| Crystal | Symmetry | System | measured | Method | Remark | Result |
|---|---|---|---|---|---|---|
| triclinic CuWO4 | P-1 | - | band gap 2.3 eV | HSE | not the ground state; doubtful | calculated widest gap near the Fermi level 2.929 eV |
| Mn2Cr3AlS8 | R-3m | neutral Mn-on-Cr antisite, 28-atom cell | - | HSE | - | calculated widest gap near the Fermi level 1.046 eV; calculated gap between filled and empty levels 0.000 eV; net spin moment of the cell 1 μB; largest spin moment on one atom 4.413 μB |
| Cs2VF6 | Fm-3m, No. 225 | Fe_V, site fraction 1/4 | - | BEEF-vdW | - | calculated widest gap near the Fermi level 1.736 eV; calculated gap between filled and empty levels 0.000 eV |
| Y3CuSiSe7 | P63 | neutral Li interstitial, 24-atom cell | - | HSE | - | calculated widest gap near the Fermi level 2.263 eV; calculated gap between filled and empty levels 0.000 eV |
| wolframite-type magnesium molybdate | P2/c, No. 13 | Na_Mo, site fraction 1/4 | undoped MgMoO4 (C2/m): band gap 4.97 eV (single crystal, optical absorption edge) | SCAN+rVV10 | - | calculated widest gap near the Fermi level 1.438 eV; calculated gap between filled and empty levels 1.438 eV |
| Cd3SSeTe | Pm, No. 6 | - | - | GGA-PBEsol | - | calculated widest gap near the Fermi level 0.311 eV; calculated gap between filled and empty levels 0.311 eV |
| Ba3V4O13 | C2/c, No. 15 | H_O (site 1 of 7), site fraction 1/26 | - | DSH | doubtful | calculated widest gap near the Fermi level 4.219 eV |
| B3Si | Imma, No. 74 | Se_Si (site 1 of 2), site fraction 1/16 | undoped B3Si (Imma): band gap 2.0 eV (diffuse reflectance) | GW (G0W0 from HSE06) | - | calculated widest gap near the Fermi level 1.987 eV; calculated gap between filled and empty levels 1.987 eV |
| MgSiO3 post-perovskite | Cmcm | As substituting for Mg, 1 in 6 | undoped MgSiO3 (enstatite, Pbca): band gap 8.8 eV (300 K, normal-incidence specular reflectance) | DD-RSH-CAM | doubtful | calculated widest gap near the Fermi level 3.876 eV |
| CsVN2 | Fd-3m, No. 227 | Zr_V, site fraction 1/8 | - | DSH | - | calculated widest gap near the Fermi level 0.668 eV; largest spin moment on one atom 0.141 μB |
| LaCoN3 | C2/m, No. 12 | F_i^0, 30 atoms per supercell | - | r2SCAN+rVV10 | - | calculated widest gap near the Fermi level 0.329 eV; calculated gap between filled and empty levels 0.000 eV |
| LuVO4 (lutetium orthovanadate) | C2/c, No. 15 | Sn_Lu, site fraction 1/4 | undoped LuVO4 (I41/amd): band gap 3.79 eV (normal-incidence reflectance maximum) | vdW-DF-cx | - | calculated widest gap near the Fermi level 1.929 eV; calculated gap between filled and empty levels 0.000 eV |
| In3GaAs4 | Pm | - | In0.75Ga0.25As (alloy, F-43m): band gap 0.57 eV (12 K, band-to-band photoluminescence peak) | PBE0 | - | calculated widest gap near the Fermi level 0.991 eV; calculated gap between filled and empty levels 0.991 eV |
| CdTiTeO6 | P312 | neutral O interstitial, 27-atom cell | - | HSE | - | calculated widest gap near the Fermi level 3.490 eV; calculated gap between filled and empty levels 3.490 eV |
| Mg5CuO6 | C2/m, No. 12 | Fe_Cu, site fraction 1/4 | - | r²SCAN | - | calculated widest gap near the Fermi level 1.269 eV; calculated gap between filled and empty levels 0.000 eV |
| AlVO4 | P2/c | Ge substituting for Al, 1 in 4 | - | HSE | - | calculated widest gap near the Fermi level 2.263 eV; calculated gap between filled and empty levels 2.263 eV; net spin moment of the cell 1 μB; largest spin moment on one atom 0.828 μB |
| Mg2SnSiAs4 | I-4, No. 82 | In_Mg (site 2 of 2), site fraction 1/10 | - | r²SCAN | - | calculated widest gap near the Fermi level 1.352 eV; calculated gap between filled and empty levels 0.000 eV |
| rutile SnO2 | P42/mnm | Na substituting for Sn, 12.5% Na | undoped SnO2 (tetragonal, P42/mnm): band gap 3.6 eV | r2SCAN+D3(BJ) | - | calculated widest gap near the Fermi level 1.186 eV; calculated gap between filled and empty levels 0.000 eV |
| Ba4Bi2O | P21/m | neutral Ba vacancy (site 2 of 3), 28-atom cell | - | GGA-PBEsol | doubtful: the cell, or its vacuum, may be too small for this result | calculated widest gap near the Fermi level 0.660 eV; calculated gap between filled and empty levels 0.660 eV |
| SnSSe | I212121, No. 24 | - | SnSSe (alloy, P-3m1): band gap 1.59 eV (nanostructure, diffuse reflectance) | HSE | - | calculated widest gap near the Fermi level 2.660 eV; calculated gap between filled and empty levels 2.660 eV |
| NaH3PNO3 | P63, No. 173 | Ag_Na, site fraction 1/6 | - | GW (G0W0 from PBEsol) | - | calculated widest gap near the Fermi level 6.661 eV; calculated gap between filled and empty levels 6.661 eV |
| Ba3Zr2PbO9 | P-3m1 | - | - | r2SCAN+rVV10 | - | calculated widest gap near the Fermi level 3.460 eV; calculated gap between filled and empty levels 3.460 eV |
| cooperite (platinum(II) sulfide) | - | - | band gap 0.64 eV (tetragonal, B17, polycrystal, thermal gap, p-type) | PBEsol+SOC | - | calculated widest gap near the Fermi level 0.291 eV; calculated gap between filled and empty levels 0.291 eV |
| HfSnS3Se | P3m1 | P substituting for S (site 4 of 6), 1 in 18 | - | rVV10 | - | calculated widest gap near the Fermi level 0.468 eV; calculated gap between filled and empty levels 0.035 eV |
| Y2Tl2SSe3 | P3m1, No. 156 | V_S^0, 32 atoms per supercell | - | DD-r2SCANH | - | calculated widest gap near the Fermi level 0.894 eV; calculated gap between filled and empty levels 0.812 eV |
| chalcopyrite CuBSe2 | - | - | - | r²SCAN | - | calculated widest gap near the Fermi level 1.716 eV; calculated gap between filled and empty levels 1.716 eV |
| Cs2KIrH6 | Fm-3m, No. 225 | - | - | RS-DDH | - | calculated widest gap near the Fermi level 4.877 eV; calculated gap between filled and empty levels 4.877 eV |
| chalcopyrite silver aluminium selenide | - | Ru_Ag, site fraction 1/10 | undoped AgAlSe2 (chalcopyrite, I-42d): band gap 2.55 eV | HSE | - | calculated widest gap near the Fermi level 1.558 eV; calculated gap between filled and empty levels 1.558 eV; net spin moment of the cell 3 μB; largest spin moment on one atom 2.284 μB |
| Cd5S2SeTe2 | Cm, No. 8 | - | - | N12 | - | calculated widest gap near the Fermi level 0.468 eV; calculated gap between filled and empty levels 0.468 eV |
| M-type GdTaO4 | C2/c | - | - | DSH | - | calculated widest gap near the Fermi level 6.568 eV; calculated gap between filled and empty levels 6.568 eV; largest spin moment on one atom 6.984 μB |
| Zn6SeTe5 | Cm, No. 8 | Al_Zn (site 3 of 6), site fraction 1/18 | - | HSE | - | calculated widest gap near the Fermi level 1.806 eV; calculated gap between filled and empty levels 0.000 eV |
| Cd4Hg3S6Se | Cm, No. 8 | Ga_Cd (site 4 of 4), doped with 12.5% gallium | - | HSE | - | calculated widest gap near the Fermi level 0.851 eV; calculated gap between filled and empty levels 0.000 eV |